DFT results

Within GW (G0W0 from r2SCAN), monoclinic N3PSi (P21) is found to have a calculated band gap E_g of 6.74 eV.
Within r2SCAN+rVV10, orthorhombic NiP (nickel phosphide) (Pbca) is found to have a calculated band gap E_g of 0.00 eV.
Within r²SCAN, hexagonal Zr2V3Ni intermetallic (P63/mmc) is found to have a calculated band gap E_g of 0.00 eV.
Within HSE, orthorhombic Mg2WO5 (magnesium tungsten oxide) (Cmcm) is found to have a calculated band gap E_g of 3.91 eV.
Within TASK, CdGaAsS (R3m) is found to have a calculated band gap E_g of 1.71 eV.
Within HSE, orthorhombic ZnGaAlO4 (zinc gallium aluminum oxide) (Imma) is found to have a calculated band gap E_g of 5.08 eV.
Within GW (G0W0 from r2SCAN), orthorhombic Zn2TaN3 (zinc tantalum nitride) (Cmc21) (start: r²SCAN) is found to have a calculated band gap E_g of 3.65 eV. In the lab, Zn2TaN3 (alloy, P63mc) shows a band gap of 2.4 eV (film, UV-Vis absorption).
orthorhombic CsF5OTiZn (Imma) was studied in HSE, where its calculated band gap E_g equals 4.99 eV.
Within HSE, tetragonal BCuHg2Se4 (I-4) is found to have a calculated band gap E_g of 0.72 eV.
trigonal Ho2Rh12As7 (holmium rhodium arsenide) (P-3) was studied in r²SCAN (remark: 4f levels left out), where its calculated band gap E_g equals 0.00 eV.
MgZn3Te4 (I-42m) was studied in HSE, where its calculated band gap E_g equals 2.46 eV. When MgZn3Te4 (alloy, F-43m) is measured, the band gap is 2.4 eV (UV-vis-NIR transmittance).
Within r2SCANh, hexagonal CuGeS7Sm3 (P63) (remark: 4f levels left out) is found to have a calculated band gap E_g of 2.61 eV. Measurements on it find a band gap of 2.29 eV (hexagonal, approximate).
Ca2PbO4 (Pbam) was studied in r2SCAN+rVV10, where its calculated band gap E_g equals 1.94 eV. As measured, it has a band gap of 2.94 eV (orthorhombic, powder).
Within G0W0 with spin-orbit coupling, monoclinic Al5As3S3 (Cm) is found to have a calculated band gap E_g of 2.84 eV.
Within HSE, rhombohedral LiMnCl3 (lithium manganese chloride) (R-3) is found to have a calculated band gap E_g of 5.18 eV.
monoclinic Cu2Se3Si (Cc) was studied in TASK, where its calculated band gap E_g equals 1.16 eV.
triclinic Y4Ti3O12 (yttrium titanium oxide) (P1) was studied in DD-RSH-CAM with spin-orbit coupling, where its calculated band gap E_g equals 5.93 eV.
Within DD-r2SCANH with spin-orbit coupling, monoclinic AgGaO8S2 (C2/m) is found to have a calculated band gap E_g of 7.29 eV.
Within r²SCAN, monoclinic GeO20Ti9 (C2/m) is found to have a calculated band gap E_g of 2.20 eV.
Within r²SCAN, monoclinic MgGaF5 (magnesium gallium fluoride) (C2/c) is found to have a calculated band gap E_g of 6.65 eV.
Within G0W0 with spin-orbit coupling, β-GaLiO2 is found to have a calculated band gap E_g of 6.20 eV. Experimentally, it has a band gap of 5.6 eV (orthorhombic).
Within DD-RSH-CAM with spin-orbit coupling, tetragonal ordered Mg0.25Hg0.25Zn0.5Se (I-4) is found to have a calculated band gap E_g of 2.28 eV.
Within r²SCAN, hexagonal LuTiB4 (lutetium titanium boride) (P6/mmm) is found to have a calculated band gap E_g of 0.00 eV.
Within r²SCAN, monoclinic RaSc2F8 (radium scandium fluoride) (C2/m) is found to have a calculated band gap E_g of 6.09 eV.
rhombohedral Ag2TcCl6 (silver technetium chloride) (R-3) was studied in r2SCAN+rVV10, where its calculated band gap E_g equals 1.51 eV.
Within DD-r2SCANH with spin-orbit coupling, tetragonal CuInSe4Si (I-4) is found to have a calculated band gap E_g of 2.25 eV.
tetragonal GeMn3N (I4/mcm) was studied in r²SCAN, where its calculated band gap E_g equals 0.00 eV.
Within HSE, LaMnSbO6 (Pna21) is found to have a calculated band gap E_g of 3.13 eV.
Within HSE, orthorhombic Sc2ZrO5 (scandium zirconium oxide) (Pnma) is found to have a calculated band gap E_g of 4.93 eV.
Within HSE, rhombohedral Pr6MoO12 (praseodymium molybdenum oxide) (R-3) (remark: 4f levels left out) is found to have a calculated band gap E_g of 3.51 eV.
hexagonal PbTaSe2 (lead tantalum selenide) (P-6m2) was studied in r2SCAN+rVV10, where its calculated band gap E_g equals 0.00 eV. In the lab, it shows a band gap of 0 eV (a metal, no gap).
Within r²SCAN, famatinite-type Cu3SbSe4 is found to have a calculated band gap E_g of 0.00 eV. Experimentally, Cu3SbSe4 (I-42m) has a band gap of 0.29 eV (roughly, a direct gap, at room temperature, by diffuse reflectance, on a polycrystal).